Computed values

Compound	Symmetry	Case	Method	Calculated bandgap [eV]	measured
Al₄Ba	I4/mmm	-	vdW-DF-C09	0.00	-
SiAs	R3m	at the lattice parameters of SiP	rVV10	0.24	unstrained SiAs (C2/m): band gap 1.45 eV (powder, diffuse reflectance)
CoRu₃Mo₄	I4/mmm	-	PBEsol	0.00	-
BiCu	Pmma	-	r2SCAN+rVV10	0.00	BiCu (phase not stated): band gap 0 eV (a metal, no gap)
Sr₃GeO	Pnma	P = 2 GPa	HSE06	0.77	-
CO₂	Pbcn	P = 3 GPa	HSE06+D3	8.53	-
Y₄Sb₃S	Pmm2	-	HSE06	0.00	-
Cu₃Ni₄	I4/mmm	+1.5% biaxial (001) strain at constant perpendicular cell length	PBEsol+DMFT	0.00	-
Mg2BeCd3Te6	P3m1	-0.5% biaxial strain in the (0001) plane	HSE06	1.97	-
CrCoLi₂O₄	C2/m	+1.5% uniaxial deformation along [001]	PBEsol	0.66	-
Nb3GaN	Cmcm	-	HSE06	0.00	-
MoVB₃	Amm2	ordering with Amm2 symmetry, 39% of pairs unlike	HSE12s	0.00	-
MgCdS2	P3m1	-	DD-r2SCANH	3.83	-
bcc Ar	-	-	HISS	11.06	Ar (solid): band gap 14.2 eV (between occupied and unoccupied single-particle bands)
GaCaAsO	P6₃mc	sheared by +0.75% between the [0001] and [1-100] axes	LDA	1.42	-
PtTe	P6₃/mmc	-	HSE06	0.00	PtTe (R-3m): band gap 0 eV (a metal, no gap)
C₂₂H₁₂N₂O₂S	P-1	P = 2 GPa	DSH	1.89	-
LiP3O8	C2/m	-	PBEsol	4.59	-
Ge₂Te₃	P-31m	+1% uniaxial deformation along [0001]	HSE06	0.00	-
Al₂MgTe₄	I422	P = 4 GPa	LDA	0.00	-
BiNaK₂	P6₃/mmc	-	HSE06	0.38	-
URhAl	P-62m	-	PBEsol+SOC	0.00	band gap 0 eV (a metal, no gap)
HfPdPtAl	F-43m	-	MS-PBEl	0.00	-
HfS₂	R-3m	-	LDA	0.82	HfS2 (P-3m1): band gap 1.96 eV (indirect)
Ag2MnCl4	I-4	-	HSE06	3.63	-
Al₂Pd₅Y	I4/mmm	-	SG4	0.00	-
Ca7In3O2	Cmmm	at 0.5 GPa	r2SCAN	0.00	-
ordered PtSSe₀.₅Te₀.₅	P1	ordering with P1 symmetry, 50% of pairs unlike	LDA	0.00	-
Al₂Cu₄Ni	I4mm	-	HSE06	0.00	-
Zn₂PtY₃	P-3m1	-	PBEsol	0.00	-
Fe₆C₃N₂	R-3m	P = 2 GPa	PBEsol	0.00	-
RhCo6Pt	P-6m2	-	r2SCAN+rVV10	0.00	-